First-principles data

## Ba8CoNb7O28 (Cm)
DFT (r2SCAN) results
cell volume per atom: 20.1 Å³ per atom

## Lu3S4 (I4/mmm)
DFT (r2SCAN) results
cell volume per atom: 21.8 Å³ per atom

## K3NaH4 (Pm-3m)
DFT (r2SCAN) results
modulus of rigidity: 13 GPa
Young modulus: 30 GPa

## Ac1 Cu2 Zn9 (I4₁/amd, tetragonal)
DFT (r2SCAN) results
density: 8.29 g/cm3
formation energy with respect to competing phases: -14 meV atom⁻¹
cohesive energy (E_coh): 2.31 eV atom⁻¹
DOS at the Fermi level: 0.22 per eV per atom

## Ir1 Ni2 V1 (I4/mmm, tetragonal)
DFT (r2SCAN) results
density: 12.46 g/cm3
formation energy with respect to competing phases: 49 meV atom⁻¹
cohesive energy (E_coh): 5.56 eV atom⁻¹
DOS at the Fermi level: 0.95 per eV per atom

## Ga2 In1 N3 (Cmc2₁, orthorhombic)
derived from a search for surface states (r2SCAN) results
remark: may differ on a face or cut of like energy
bulk bandgap retention at the surface with a semilocal functional: 86 %

## Sr2LuRuO6 (P21/c)
DFT (r2SCAN) results
cell volume per atom: 13.3 Å³ per atom
experiment: volume 13.36 Å³/atom (diffraction)

## Au2 Ba1 Zn2 (I4/mmm, tetragonal)
r2SCAN+rVV10 results
formation enthalpy: -0.52 eV atom⁻¹